First-principles data

Compound  Symmetry  Case  Method  Remark  Result  experiment
monoclinic Ag$_3$ReF$_7$  Cm  -  PBEsol  doubtful  maximum site-projected spin moment 1.598 Bohr magnetons  -
monoclinic C$_{12}$H$_{20}$CoN$_2$O$_{12}$  C2/m  under 0.5 GPa  r²SCAN+rVV10  doubtful: it relaxed to a cell whose proportions differ from the given one's by over 8%  maximum site-projected spin moment 2.676 Bohr magnetons  -
tetragonal rutile vanadium(IV) oxide  -  strained +0.75% in shear between [110] and [001]  HSE06  -  maximum site-projected spin moment 1.021 Bohr magnetons  -
Sc2MnTiO6  R3  -  r²SCAN+rVV10  -  maximum site-projected spin moment 4.441 Bohr magnetons  -
triclinic InFeTiO$_5$  P$\bar{1}$  -  r²SCAN  -  maximum site-projected spin moment 4.080 Bohr magnetons  -
orthorhombic CrSCl (chromium thiochloride)  Pmmn  ε$_{biax}$ = +1% in the (001) plane, all other strains zero  LDA  -  maximum site-projected spin moment 2.724 Bohr magnetons; magnetocrystalline anisotropy energy (positive for an easy axis) -0.008 meV atom⁻¹; K$_u$ -0.062 MJ/m³; orbital moment m$_{orb}$ of the most strongly magnetic element -0.031 Bohr magnetons  -
monoclinic HNiOCl  Cm  moments aligned ↑↑↓  BLYP  -  maximum site-projected spin moment 1.519 Bohr magnetons; energy relative to the FM-initialized state -8.119 meV per Ni atom  -
rhombohedral RuGaCl$_6$  R$\bar{3}$  ε$_{biax}$ = +3% in the (0001) plane, all other strains zero  r²SCAN  -  maximum site-projected spin moment 0.771 Bohr magnetons; strain energy E$_s$ 9.461 meV atom⁻¹; average in-plane normal stress (+ tensile, − compressive) 2.213 GPa  -
monoclinic CuP$_2$CrSe$_6$  C2  -  r²SCAN  -  maximum site-projected spin moment 3.130 Bohr magnetons  -
orthorhombic Cu$_2$FeSnS$_4$ (copper iron tin sulfide)  Fmm2  -  rSCAN  -  maximum site-projected spin moment 3.236 Bohr magnetons  -
rhombohedral LiLa$_2$FeO$_6$  R$\bar{3}$  +1.5% uniaxial deformation along [0001]  HLE17  not the ground state  maximum site-projected spin moment 2.669 Bohr magnetons  -
trigonal RbCrTeO$_6$  P312  under 10 GPa  LDA  -  maximum site-projected spin moment 0.903 Bohr magnetons  -
triclinic CuV$_2$O$_6$ (copper(II) metavanadate)  P$\bar{1}$  -2% uniaxial deformation along [001]  HISS  -  maximum site-projected spin moment 0.798 Bohr magnetons  unstrained CuV2O6 (triclinic, P-1): ordered moment 0.7 μB (for Cu, 0 K, powder neutron diffraction with NMR extrapolation)
trigonal Cs$_2$LiCrH$_6$  P$\bar{3}$m1  constrained to the Rb$_2$LiCrH$_6$ lattice  WC  -  maximum site-projected spin moment 2.661 Bohr magnetons; magnetocrystalline anisotropy energy (positive for an easy axis) -0.004 meV atom⁻¹; K$_u$ -0.044 MJ/m³; orbital moment m$_{orb}$ of the most strongly magnetic element -0.034 Bohr magnetons  -
orthorhombic Mg$_4$Fe$_6$MoO$_{16}$  Fmm2  -  r²SCAN  -  maximum site-projected spin moment 3.980 Bohr magnetons  -
CrZr2NbN4  I-4m2  spins ferromagnetic  HSE06  -  maximum site-projected spin moment 3.224 Bohr magnetons  -
alpha-oxygen  -  -  rev-vdW-DF2  -  maximum site-projected spin moment 0.808 Bohr magnetons  -
monoclinic C$_8$H$_{32}$B$_6$CrO$_2$  P2$_1$/c  under 3 GPa  optB88-vdW  not the ground state; doubtful: the run may have ended in a false, metastable or unconverged electronic or spin state  maximum site-projected spin moment 1.798 Bohr magnetons  -
trigonal NiPt$_4$Ag$_3$  P3m1  -  r²SCAN  doubtful  maximum site-projected spin moment 1.014 Bohr magnetons  -
tetragonal Ti$_2$Fe$_2$Ir$_2$SnAl  P$\bar{4}$m2  uniaxial ε_[110] = -3%, ε$_⊥$ = 0  HISS  doubtful: the cells may be in different spin or electronic states, so their differences needn't come from the stated change  maximum site-projected spin moment 0.929 Bohr magnetons; strain energy E$_s$ 14.50 meV atom⁻¹; uniaxial stress (tension positive) -14.11 GPa  -
MnMoIr6  P-6m2  spins parallel  r²SCAN  -  maximum site-projected spin moment 3.612 Bohr magnetons  -
Cu2MnSiS3Se  Cm  at 2.5 GPa  r²SCAN  -  maximum site-projected spin moment 4.317 Bohr magnetons  -
rhombohedral FeCl$_2$F$_6$  R$\bar{3}$  under 6 GPa  MN12-SX  -  maximum site-projected spin moment 2.724 Bohr magnetons  -
monoclinic Ca$_2$RhZnO$_6$  C2/m  -  MGGAC  -  maximum site-projected spin moment 1.535 Bohr magnetons  -
cubic perovskite KUO$_3$  -  -  r²SCAN  -  maximum site-projected spin moment 1.081 Bohr magnetons  ordered moment 0.2 μB (for U, low-temperature neutron powder diffraction)
trigonal Mn$_2$NiO$_8$  P$\bar{3}$  ferromagnetic alignment  mTASK  -  maximum site-projected spin moment 1.531 Bohr magnetons  -
V2Nb2O7  C2/m  -  HSE06  -  maximum site-projected spin moment 2.615 Bohr magnetons  -
rhombohedral Y$_6$IrO$_{12}$  R$\bar{3}$  +4.5% uniaxial deformation along [0001]  LDA  -  maximum site-projected spin moment 1.352 Bohr magnetons  -
SrCu3Ge4O12  Im-3  on the lattice of SrCu3Sn4O12  r²SCAN  -  maximum site-projected spin moment 0.645 Bohr magnetons  -
rhombohedral RbCeS$_2$  R$\bar{3}$m  strained +2.25% in shear between [11$\bar{2}$0] and [0001]  r²SCAN+SOC  -  maximum site-projected spin moment 0.975 Bohr magnetons; largest magnitude of the atomic orbital moment μ$_L$ 0.191 Bohr magnetons  -
UPt  Cmcm  +2.4% biaxial strain in the (001) plane  TM  doubtful: a label or description may not fit the structure that was computed  maximum site-projected spin moment 1.352 Bohr magnetons  -
monoclinic GdBiSO$_2$  Cm  -  SOGGA11  -  maximum site-projected spin moment 6.768 Bohr magnetons  -